PBEsol predicts that AlAs3Ga2 (P3m1) has a theoretical direct gap E_g,dir of 0.713 eV.
r2SCAN predicts that Hf2O5Se2Y2 (I4/mmm) (pressurized to 4 GPa) has a theoretical direct gap E_g,dir of 2.558 eV.
r2SCAN predicts that HfZrTi2O8 (Cmm2) (+1% uniaxial strain along [100], other dimensions held) has a theoretical direct gap E_g,dir of 2.825 eV.
PBE0+D3(BJ) predicts that O5Ta2 (Cmmm) (uniaxial strain ∥ [010]: +1%) has a theoretical direct gap E_g,dir of 4.957 eV. Experimentally, unstrained O5Ta2 (Amm2) has a band gap of 4.0 eV (powder, diffuse reflectance).
LDA predicts that GeSi7 (R3m) (-1% biaxial strain in the (0001) plane) has a theoretical direct gap E_g,dir of 1.423 eV.
r2SCAN predicts that NaCl-type GaN has a theoretical direct gap E_g,dir of 3.336 eV. Experiment gives GaN (wurtzite, P63mc) a band gap of 3.44 eV (300 K).
HSE06 gives Al3AsP2 (P3m1) a theoretical direct gap E_g,dir of 3.108 eV.
PBE0 gives ordered ScIn0.5Ga0.5O3 (P-3m1) a theoretical direct gap E_g,dir of 4.526 eV.
LDA predicts that Cd3HgMg2Te6 (Cm) (under biaxial strain of +3% in the (100) plane, other dimensions fixed) has a theoretical direct gap E_g,dir of 0.477 eV.
HSE06@PBE predicts that rutile O2Sn ((001) in-plane biaxial strain of +1.6%) has a theoretical direct gap E_g,dir of 2.684 eV. In experiments on unstrained O2Sn (rutile, P42/mnm), the band gap is 3.8 eV (powder, UV-vis-NIR diffuse reflectance).
PBE gives ordered Hf0.5Ti0.5O2 (P-42_1m) ((110) in-plane biaxial strain of -0.8%) a theoretical direct gap E_g,dir of 2.488 eV.
HSE06@PBE gives ordered Cd0.75Zn0.25S0.25Se0.75 (Cm) ((001) in-plane biaxial strain of +1%) a theoretical direct gap E_g,dir of 1.537 eV.
PBE0@PBE gives orthorhombic AsCa3N (under biaxial strain of +1.5% in the (010) plane, other dimensions fixed) a theoretical direct gap E_g,dir of 2.620 eV.
HSE06@PBE predicts that ordered Sn0.5Si0.5O2 (Pc) (under biaxial strain of +2% in the (001) plane, other dimensions fixed) has a theoretical direct gap E_g,dir of 4.327 eV.
HSE06@PBE gives Cd4CCl4 (I4/mmm) a theoretical direct gap E_g,dir of 1.819 eV.
LDA gives AlFPbS2 (P4/mmm) (sheared by +4.5% between the [001] and [100] axes) (remark: doubtful: the gap is so narrow that the bands may be crossed or inverted) a theoretical direct gap E_g,dir of 0.645 eV.
GW (G₀W₀@LDA) gives sellaite (F2Mg) ((001) in-plane biaxial strain of -1.2%) a theoretical direct gap E_g,dir of 11.86 eV. Measurements on unstrained F2Mg (P42/mnm) find a band gap of 12.2 eV.
HSE03 gives 8H-SZn a theoretical direct gap E_g,dir of 3.048 eV. Experimentally, it has a band gap of 3.83 eV (8H).
HSE06 predicts that MnPS3 (C2/m) has a theoretical direct gap E_g,dir of 3.062 eV and a largest local spin magnetic moment μ_spin of 4.444 μ_B. Experiment gives it an optical gap of 3.0 eV (monoclinic) and an ordered moment of 4.43 μB (for Mn, by neutron diffraction).
HSE06@PBE gives rock-salt AgCl (Fm-3m) (under biaxial strain of +2% in the (001) plane, other dimensions fixed) a theoretical direct gap E_g,dir of 4.560 eV. In the lab, unstrained AgCl (Fm-3m) shows a smallest direct gap of 5.15 eV.
PBE0@PBE gives Cl6TeTl2 (Fm-3m) (uniaxially strained by +2% along [001], zero transverse strain) a theoretical direct gap E_g,dir of 4.040 eV.
r2SCAN gives PbAl2ZrO6 (Imm2) a theoretical direct gap E_g,dir of 3.581 eV.
PBE0 predicts that stannite Cu2Se4SnZn (pressurized to 4 GPa) has a theoretical direct gap E_g,dir of 1.407 eV. As measured, Cu2Se4SnZn (kesterite, I-4) at ambient pressure has a band gap of 1.0 eV (approximate value).
HSE06 predicts that HfO9Sr3Ti2 (P4/mmm) has a theoretical direct gap E_g,dir of 3.631 eV.